LAK run on BaNi₂Al₉ [P6/mmm], Zn incorporated on the Ni sublattice (Zn_Ni), 1 in 4 finished: density of states within about 0.4 eV of the Fermi level = 0.382 states/eV per atom
r2SCAN run on Cu₂CdSiS₂Te₂ (110) surface [Fmm2], 8.6 Å film finished: mean distance to the nearest neighbour = 2.326 Å, distance between the film's outermost nuclei = 8.462 Å, shortest distance between two atoms = 2.055 Å
r2SCAN run on Nb₂CuAl₃ (101̄0) surface [P6₃/mmc], 4.4 Å film finished: surface energy = 2.20 J/m²
PET-OMAD-S (machine-learned potential) run on SrSn₂Se₃ (010) surface [Pmc2₁], 11.0 Å film finished: surface energy = 0.39 J/m²
SevenNet-0 (machine-learned potential) run on In₅Bi₂Te [Fmm2], neutral Bi monovacancy (V_Bi), 32-atom cell, from the pure elements finished: formation energy = 0.41 eV
HSE06 run on Y₂FeC₂ (010) surface [C2/m], 10.0 Å film finished: density of states within about 0.2 eV of the Fermi level = 0.216 states/eV per atom, spin polarisation near the Fermi level = 52.92 %, largest spin moment on one atom = 2.430 μB
HSE06 run on zinc-blende mercuric sulfide, Pb incorporated on the Hg sublattice (Pb_Hg), 12.5% Pb finished: computed widest gap near the Fermi level = 0.203 eV, computed gap between filled and empty levels = 0.203 eV [experiment: HgS (F-43m): optical gap = 0.54 eV (film, absorption edge from transmission and reflection)]
WC run on RbLiTeCl₆ [P312], neutral Kr interstitial (Krᵢ), 27-atom cell, from the pure elements (remark: doubtful: it includes the strain energy of another functional's geometry) finished: formation energy = 0.51 eV
TASK run on Cd₃Hg₃SeTe₅ [P3m1], neutral Se self-interstitial (Seᵢ), 36-atom cell finished: computed widest gap near the Fermi level = 0.935 eV, computed gap between filled and empty levels = 0.935 eV
HSE06+D3(BJ) run on InGa₃Al₄Se₈ [P3m1], Pb incorporated on the Ga sublattice (Pb_Ga) (site 3 of 3), 1 in 9 (remark: doubtful) finished: computed widest gap near the Fermi level = 0.766 eV, net spin moment of the cell = 1 μB
HSE06 run on Pd₆CuBi [P4/mmm], neutral Cu on the Pd site (Cu_Pd) (next to 2 Bi, 2 Cu and 8 Pd), 32-atom cell finished: density of states within about 0.4 eV of the Fermi level = 0.524 states/eV per atom
rVV10 run on LuSbI₆ [C2] finished: computed band gap = 2.19 eV
HISS run on TiCo₂NiSi₂ (100) surface [Pmn2₁], 7.2 Å film finished: density of states within about 0.2 eV of the Fermi level = 0.227 states/eV per atom
r2SCAN+rVV10 run on RbK₂OsO₄ (100) surface [I4̄m2], 15.8 Å film (remark: doubtful: the reference from which the result counts may be unsound) finished: surface energy = 0.60 J/m²
r2SCAN run on Ta₄CoSi (101) surface [P4/mcc], 5.8 Å film finished: mean distance to the nearest neighbour = 2.513 Å, distance between the film's outermost nuclei = 4.247 Å, shortest distance between two atoms = 2.381 Å
HSEsol run on Ag3Rh3Co6Al4 [Cm] finished: computed band gap = 0.00 eV